tetragonal Sc₂PBr₃ [No. 123] | GGA-PBE | volume 25.6 Å³ per atom
Ga3P2As [P3m1] | PET-OMat-S (machine-learned potential) | volume 21.8 Å³ per atom
monoclinic AgCu₂Al₃ [No. 5] | EAM (force field) | volume 15.3 Å³ per atom
MgZnO2 [P3m1] | GGA-PBEsol | volume 11.8 Å³ per atom
orthorhombic ordered Sn₀.₅Ge₀.₅O₂ [No. 65] | r²SCAN | volume 10.7 Å³ per atom
monoclinic ZrSnSi₂SO₇ [No. 8] | LDA | volume 12.3 Å³ per atom
orthorhombic TiVSi₄ [No. 38] | PET-OMat-S (machine-learned potential) | volume 13.7 Å³ per atom
rhombohedral GaAlPSb [No. 160] | GGA-PBE | volume 25.5 Å³ per atom
Pd4Ni2Sn2Ge [Pm] | GGA-PBEsol | volume 15.3 Å³ per atom
Li4TaBiNbVO12 [R3] | MACE-MPA-0 (machine-learned potential) | volume 11.0 Å³ per atom
calcite-type InBO₃ [No. 167] | GGA-PBEsol | volume 10.5 Å³ per atom [observed: volume 10.36 Å³/atom (296 K, diffraction)]
HfZr7C8 [C2/m] | GGA-PBEsol | volume 12.7 Å³ per atom
rhombohedral CoNi [No. 166] | optB88-vdW | volume 10.8 Å³ per atom
orthorhombic LiBC₅ [No. 38] | PET-OMAD-S (machine-learned potential) | volume 9.0 Å³ per atom
cubic ordered In₀.₂₅Al₀.₇₅As [No. 215] | GGA-PBE | volume 24.9 Å³ per atom
rhombohedral Ga₂Al₂SbAs₃ [No. 160] | GGA-PBEsol | volume 24.3 Å³ per atom
monoclinic HfW₂MoN₄ [No. 6] | PET-OMat-S (machine-learned potential) | volume 10.6 Å³ per atom
rhombohedral TiBiRu₂O₆ [No. 146] | MACE-MPA-0 (machine-learned potential) | volume 11.8 Å³ per atom
rhombohedral ordered W₀.₅Mo₀.₅N [No. 146] | GGA-PBEsol | volume 9.9 Å³ per atom
monoclinic ordered Hf₀.₅Zr₀.₅S₃ [No. 6] | MACE-MPA-0+D3(BJ) (machine-learned potential) | volume 20.2 Å³ per atom
rhombohedral Cs₂TlGaCl₃F₃ [No. 160] | GGA-PBE | volume 26.5 Å³ per atom
MnFe2Ni3 [P2/m] | MEAM (force field) | volume 11.6 Å³ per atom
Cs3RbPt2Cl12 [P-4m2] | r²SCAN | volume 30.0 Å³ per atom
Cs2AgSbCl6 double perovskite [Fm-3m] | PET-MAD-S 1.6+D3(BJ) (machine-learned potential) | volume 30.1 Å³ per atom [observed: volume 30.32 Å³/atom (213 K, diffraction)]
monoclinic HfTiGeSi₃ [No. 5] | PET-OMat-S (machine-learned potential) | volume 15.7 Å³ per atom
orthorhombic PbSi₃Ge₂Sn₂ [No. 42] | PET-OMAD-S (machine-learned potential) | volume 26.2 Å³ per atom
AlTaO4 [Cmc21] | GGA-PBEsol | volume 11.9 Å³ per atom [observed: AlTaO4 (C2/m): volume 11.73 Å³/atom (diffraction)]
orthorhombic ordered Zr₀.₂₅Ti₀.₇₅ [No. 44] | GGA-PBE | volume 18.9 Å³ per atom
GaAl3PAs3 [R3m] | GGA-PBE | volume 22.9 Å³ per atom
KSn2Cl5 [I4/mcm] | r²SCAN | volume 28.3 Å³ per atom
monoclinic ordered Nb₀.₂₅Ta₀.₇₅O₂ [No. 10] | SevenNet-0 (machine-learned potential) | volume 12.1 Å³ per atom
cubic AuAlGa [No. 216] | r²SCAN | volume 18.2 Å³ per atom